Computed values

| Compound | Space group | Case | Method | Remark | Result | measured |
|---|---|---|---|---|---|---|
| amorphous 1:3:2 indium-gallium-zinc oxide | - | In atom (with a share of the trapped electrons; neighbours O at 2.07, 2.11, 2.14 and 2.50 Å; nearest metal Ga at 2.78 Å; 1.57 Å from the defect) at an O vacancy (charge 0; the missing O was bonded to 2 In and 1 Ga; nearest metals In at 1.6 Å, Ga at 1.9 Å, In at 2.0 Å, Ga at 3.2 Å and Ga at 3.2 Å) | LAK ΔSCF on r²SCAN geometries | not checked against measurements; a learned potential made the glass | core-electron binding energy shift ΔCEBE of In 3d from the In mean in the defect-free film -0.19 eV | - |
| Sc substituting for Al paired with an N vacancy at the 180° domain wall on (213̄0) in wurtzite AlN | - | array of kinks spaced 2.5 cells apart on an IDB*, wall moves as the kinks move, defect of charge +1 with its members at (0.333, 0.667, 0) and (0.333, 0.667, 0.5) of the non-polar parent cell, wall area 82 Å²/defect | r²SCAN+rVV10 | not checked against measurements | energy barrier for moving the defect-free domain wall over the same wall area 1.025 eV | - |
| monoclinic ZrO2 | P21/c | Ta on Zr's site | r²SCAN with HSE06 band edges | a further charge may be stable; this method missed its lab check | upper limit of the stable charge-state range 1 e; q_min (lowest stable charge state) 0.00 e | - |
| N occupying the oxygen site in amorphous 1:2:1 In-Ga-Zn oxide | - | O site, originally CN = 3 with r(O–Ga) = 1.84, 1.87 Å and r(O–Zn) = 2.33 Å | DD-PBE0 | a learned potential made the glass; not checked against measurements, and a related check on crystals missed; one site in one model | ΔE_rxn of O vacancy filling (½N₂ reference, charge 0 → -1, E_F = E_C, negative when favored) -0.04 eV; ΔE_rxn of O vacancy filling (½N₂ reference, charge +2 → -1, E_F = E_C, negative when favored) -1.07 eV | - |
| zincblende SiGe | - | interstitial Fe, chemically ordered alloy, total spin moment of 3 μ_B in the +1 charge state and 2 μ_B in the 0 charge state | HSE06 | such values missed their lab check | Franck–Condon relaxation energy in charge state +1 after a vertical transition from charge state 0 0.12 eV; Huang–Rhys factor on the q = +1 potential energy surface, starting from the q = 0 structure 6.1; effective harmonic phonon energy of the q = +1 potential energy curve in the +1/0 configuration coordinate diagram 20 meV; Franck–Condon relaxation energy in charge state 0 after a vertical transition from charge state +1 0.12 eV; Huang–Rhys factor on the q = 0 potential energy surface, starting from the q = +1 structure 5.8; effective harmonic phonon energy of the q = 0 potential energy curve in the +1/0 configuration coordinate diagram 21 meV | - |
| interstitial F in a stack of orthorhombic Hf0.5Zr0.5O2 between TiN(111) electrodes with 5.6 more O per nm² | - | 2.4 Å from the outermost atomic plane of the electrode at interface 1, 6.3×10¹³ cm⁻² | HSE06 | one site in one model; run without spin; only its sign was checked against measurements | ΔSBH for electrons (positive = increase in effective work function) 0.19 eV | - |
| the gas-phase reaction CH3CHCHCCH → CH3CHCCCH + H | - | - | a collision-limit estimate on ωB97M-V//PBE0-D3(BJ) with Lindemann falloff | not checked against measurements | decadic logarithm of the maximum rate coefficient in s⁻¹ at 300 °C in 100 Pa of N₂ -21.3 | - |
| ZrSi₂ | No. 63 | - | r2SCAN | - | lattice parameter along the a axis 3.688 Å; cell parameter along the b axis 14.867 Å; unit-cell edge length c 3.666 Å | a = 3.72, b = 14.76, c = 3.67 Å (diffraction, on the paper's own axes) |
| dissociative electron attachment to gas-phase Rh(OAc)₂ producing Rh(OAc)⁻ and OAc | - | - | ωB97M-V//ωB97X-D3(BJ) | not checked against measurements; a ground state's spin is unsure | 0 K thermochemical threshold energy 3.24 eV | - |
| SiO₂(101) (α-cristobalite, single SiOH: 4.9 nm⁻²) | - | Ru atom (in C7H9Ru; bonded to 5 C, and to 2 O of the surface) of the adsorbed product of the step O-H* + Ru(EtCp)(dmpd) → O-Ru(EtCp)* + Hdmpd (dmpd = 2,4-dimethylpentadienyl), adsorbed at an areal density of 0.61/nm² | HSE06 ΔSCF on r²SCAN+rVV10 geometries | its lab check passed, but had no case like this; its calibration, in a metal, may not carry over; the product may have lower forms; less sure for a transition metal in a compound | Ru 3d5/2 XPS binding energy referred to the vacuum level of the surface before adsorption and calibrated to a single measured peak 286.27 eV | - |
| amorphous InZnO_x (In/Zn = 2/1) | - | O atom (bonded to 1 In and 3 Zn; 3.72 Å from the defect) at interstitial H (charge +1; as a hydroxyl; nearest metals Zn at 2.3 Å, In at 2.6 Å, In at 2.6 Å, Zn at 2.6 Å and In at 2.9 Å) | r2SCAN | not checked against measurements; a learned potential made the glass; without the cell's charged background, about 0.2 eV higher per unit of positive charge; with the core hole its sign may differ | O 1s BE shift (initial state only) vs. mean O BE of the defect-free film 0.20 eV; initial-state chemical shift of the O 1s XPS binding energy from the same atom's defect-free value -0.03 eV | - |
| amorphous WO₃ with 4.1 × 10¹⁴ OH/cm² (model of W native oxide) | - | reaction O-H* + MoCl5 → O-MoCl4* + HCl, surface cell area 1.46 nm², p = 10 Pa | transition-state theory on optB88-vdW//r²SCAN+rVV10 | not checked against measurements; one patch of a glass that a learned potential made | E_A (Arrhenius) for volatile product desorption at 250 °C 0.33 eV; lg(k_des/s⁻¹) for gaseous product desorption, T = 250 °C 11.7 | - |
| Ru(0001) surface with a 1/4 ML p(2×2) oxygen adlayer in hcp hollow sites | - | F atom (in C4F5; bonded to C; F-C 1.39 Å; one of 3 alike) of reacted hexafluorobutadiene (split into F (on Ru) and C4F5 (on O and Ru)), adsorbed at an areal density of 0.99/nm² | RPBE ΔSCF on r²SCAN+rVV10 geometries | not checked against measurements; other products may be lower | shift in fluorine 1s binding energy, referred to the vacuum level by adding the adsorbate-free surface's work function, from that of C-bonded F lying 1.35 Å from its heavy neighbor in C₄F₆ vapor -3.26 eV | - |
| CF3 adsorbed on Ir(111), with a quarter layer of O in fcc hollows (2×2) | - | coverage 0.98 per nm², intact | r²SCAN+rVV10 | a bond of the surface opens | net Bader charge of the adsorbate 0.54 e; work function change upon adsorption 0.29 eV; absolute Hirshfeld spin moment of the adsorbate 0.00 μB | - |
| clean (100)-oriented TiN surface | - | reaction [C5H4N]* + Ru(PhEt)(Et-chd) → [C5H4N]Ru(PhEt)* + Et-chd (Ru(PhEt)(Et-chd) = (1-ethyl-1,4-cyclohexadiene)(ethylbenzene)ruthenium) at a full inhibitor layer of pyridine (bound by pyridine → C5H4N* + ½ H2; 4.5 per nm²), surface cell area 1.78 nm², p = 10 Pa | transition-state theory on optB88-vdW//r²SCAN+rVV10 | not checked against measurements; from a constrained structure, not a true saddle; with estimated vibrations | log10 of the reactive uptake coefficient at 250 °C -57.4 | - |
| the reaction H2O* + Cl* → HCl* + OH* on Al/Co-terminated CoAl(110) | - | - | harmonic transition-state theory on rev-vdW-DF2 | this method missed its lab check on barriers | common logarithm of the rate constant of the forward reaction in s⁻¹ per site, at 200 °C and unit coverages 2.9; common logarithm of the rate constant of the forward reaction in s⁻¹ per site, at 300 °C and unit coverages 4.6; common logarithm of the rate constant of the forward reaction in s⁻¹ per site, at 400 °C and unit coverages 5.8; 300 °C reverse rate constant per site at unit coverages, log10(k/s⁻¹) 11.0 | - |
| amorphous Ga₂O₃ (a-Ga₂O₃) | - | O atom (bonded to 3 Ga; 2.74 Å from the defect) at interstitial H (charge -1; as H on metal; nearest metals Ga at 1.6 Å, Ga at 1.9 Å, Ga at 2.8 Å, Ga at 2.9 Å and Ga at 2.9 Å) | HSE06 on r²SCAN geometries | such values missed their lab check; a learned potential made the glass; usually not the lowest form at this charge | NQCC C_Q for ¹⁷O 5.18 MHz | - |
| amorphous 4:1:1 indium-gallium-zinc oxide | - | Zn atom (bonded to 3 O; 3.77 Å from the defect) at interstitial H (charge +1; as a hydroxyl; nearest metals Ga at 2.4 Å, In at 2.7 Å, In at 2.7 Å, Ga at 2.9 Å and Ga at 3.1 Å) | r2SCAN | not checked against measurements; a learned potential made the glass; without the cell's charged background, about 0.2 eV higher per unit of positive charge; with the core hole its sign may differ | Zn 1s BE shift (initial state only) vs. mean Zn BE of the defect-free film 0.40 eV; initial-state chemical shift of the Zn 1s XPS binding energy from the same atom's defect-free value 0.15 eV | - |
| gas-phase reaction WCl5 + SiH(OSiH3)3 → WHCl4 + SiCl(OSiH3)3 | - | second reactant: a molecular model of a hydride; surface modeled: silica | ωB97X-D3(BJ) | - | new W–H bond length in the first product 1.68 Å; W-H Mayer BO (bond formed, product 1) 0.93; Hirshfeld atomic charge of tungsten in product 1 0.49 e; new Si–Cl bond length in the second product 2.06 Å; MBO of the newly formed Si–Cl bond in product 2 1.12; Hirshfeld charge of the reaction-site Si atom in the second product 0.57 e | - |
| diamond-cubic Ge | - | Cr at a substitutional site, spin-polarized, total moment 2 μB at charge state 0 and 3 μB at charge state -1 | DD-r²SCAN | may be a broken-symmetry spin state; the carrier changes its orbital on the way; such barriers missed their lab check, and real ones can be far lower | Marcus barrier height for electron trapping at the defect with charge 0 0.11 eV; activation barrier for capture of a hole at charge -1, Marcus model 0.20 eV | - |
| Zr3Hg | Pm-3n | r2SCAN structure | PBEsol + Boltzmann transport with a constant relaxation time | the same calculation in r2SCAN missed its lab check on Hall coefficients for a constant mean free path | ordinary low-field Hall coefficient R_H at 295 K (negative for electrons) 2.03 ×10⁻¹⁰ m³/C | - |
| elementary step N₂H₄* + O* ⟶ NH₂NH* + OH* on O-precovered Mo(110) at 10.7 O per nm² | - | surface cell area 1.12 nm² | rev-vdW-DF2 | this method missed its lab check on clean surfaces' barriers; the layer has a lower arrangement that the search missed; the layer rearranges into a higher form than its reference, and a lower one may exist | barrier height from the separately adsorbed reactants 1.30 eV; reverse barrier referenced to the products adsorbed separately 1.57 eV; transition-state destabilization relative to the clean surface, both energies referenced to the gas (positive = less stable) 0.86 eV | - |
| the intermediate in the aqueous cleavage of the Si-C bond of Si(OH)3-CH3 (a cluster model of a low-k organosilicate) by acid hydrolysis with H3O⁺ | - | 3 further explicit waters, etchant at 1 mol/L, dissociative path; at this point: with the bond broken and nothing in its place | B3LYP-D4/C-PCM | - | Si–C(leaving group) distance 3.040 Å | - |
| elementary step cyclo[CH(SiCl₂)CHCHCHCH]* → cyclo[CH(SiCl)CHCHCHCH]* + Cl* over Si-terminated PtSi(011) (lattice parameters b < a < c) | - | - | rev-vdW-DF2 | - | breaking Si-Cl bond distance at the TS 2.94 Å; absolute value of the transition-state imaginary frequency, frozen slab 88 cm-1; Bader charge on the adsorbate in the transition state (net) -1.22 e; change in forward activation energy on including zero-point energy -0.04 eV | - |
| In-La co-doped wurtzite AlN with 4.17% In and 4.17% La on the cation sites | - | no applied stress, one SQS realization with cell contents Al₄₄In₂La₂N₄₈ | LDA | the same calculation in r2SCAN+rVV10 missed its lab check | ε_∞ perpendicular to c 4.85; electronic contribution-only relative permittivity ε_∞,33, 3 ∥ c 5.02 | - |
| RuAl | No. 221 | S randomly substituted for Al, c = 11.8/100 per lattice site, or 24% relative to Al sites only, static ions, directional average | LDA + Kubo-Greenwood on PBEsol geometries | not checked against measurements | residual (zero-temperature) resistivity 50.2 μΩ·cm; residual electrical resistivity normalized by defect concentration 4.3 μΩ cm per % of sites | - |
| amorphous 4:2:3 indium-gallium-zinc oxide | - | O atom (bonded to 3 Ga at 1.88 to 1.92 Å), undefected host, quenched structure no. 4 | LAK on r²SCAN geometries | such values missed their lab check; a learned potential made the glass | NQCC C_Q for ¹⁷O 5.16 MHz | - |
| amorphous InGaZnO4 (cooled at 3 K/ps) | - | In atom (bonded to 5 O; 3.83 Å from the defect) at interstitial H (charge -1; as H on metal; nearest metals In at 1.7 Å, Zn at 2.5 Å, Ga at 2.7 Å, Ga at 2.7 Å and Ga at 3.6 Å) | LAK on r²SCAN geometries | such values missed their lab check, which had only other elements; a learned potential made the glass; usually not the lowest form at this charge; includes a lasting rearrangement of the glass | ¹¹⁵In quadrupole coupling C_Q (eQV_zz/h) 354 MHz | - |
| the aqueous cleavage of the Si-H bond of Si(GeH3)3-H (a cluster model of SiGe) by OH⁻ | - | 3 further explicit waters, etchant at 1 mol/L, associative path | PBE0-D3(BJ)/SMD//B3LYP-D4 | this method missed its lab check; the change with temperature is unreliable | log10 of the per-bond transition state theory rate in s⁻¹ at 80 °C in 1 M etchant -0.3 | - |
| atomic H adsorbed on diamond(111), with one H on each top C atom | - | areal density of adsorbates: 1.14 nm⁻² | RPBE-D3//r²SCAN+rVV10 | not checked against measurements | adsorption energy, defined as E(adsorbate/surface) − E(surface) − E(free adsorbate) -0.04 eV; adsorption energy referenced to half a gas-phase H₂ molecule 2.24 eV | - |
| Lu₂Cu₂In | No. 127 | cell and coordinates from the r²SCAN meta-GGA | HSE06 + Boltzmann transport with a constant mean free path | the same calculation in r2SCAN missed its lab check; so anisotropic that a polycrystal's value can lie far from the mean | Hall carrier density at 295 K from the absolute value of the average Hall coefficient 4.61 ×10²² cm⁻³; μ_Hall/ℓ (T = 295 K, MFP ℓ in nm) 1.09 cm² V⁻¹ s⁻¹ | - |
| the gas-phase dissociation WO(OH)2⁺ → WO(OH) + OH⁺ | - | - | ωB97M-V//ωB97X-D3(BJ) | not checked against measurements | reaction energy for dissociation at 0 K 10.39 eV | - |